Calculated properties

crystal & space group & case & functional & result & experiment \\
\hline
Al$_{3}$P$_{2}$As & I-4m2, tetragonal & - & PBEsol & energy of formation -0.5 eV per atom & - \\
CsKSb$_{2}$SSe$_{3}$ & P1, triclinic & -2.25% biaxial strain in the (001) plane, other dimensions held & PBEsol & lowest optical phonon at the zone centre (negative if imaginary) 25.86 cm⁻¹; mean electronic relative permittivity 6.178; long-wavelength refractive index (mean over directions) 2.486 & - \\
In$_{2}$SbTe & P4/mmm, tetragonal & - & PBEsol & density of states within about 0.2 eV of the Fermi level 0.365 states/eV per atom; mean Fermi velocity 9.520 10⁵ m/s & - \\
alpha-PbO2-type germania & - & - & HSE06 & calculated band gap 4.0 eV & GeO2 (rutile, P42/mnm): band gap 4.6 eV (single crystal, spectroscopic ellipsometry) \\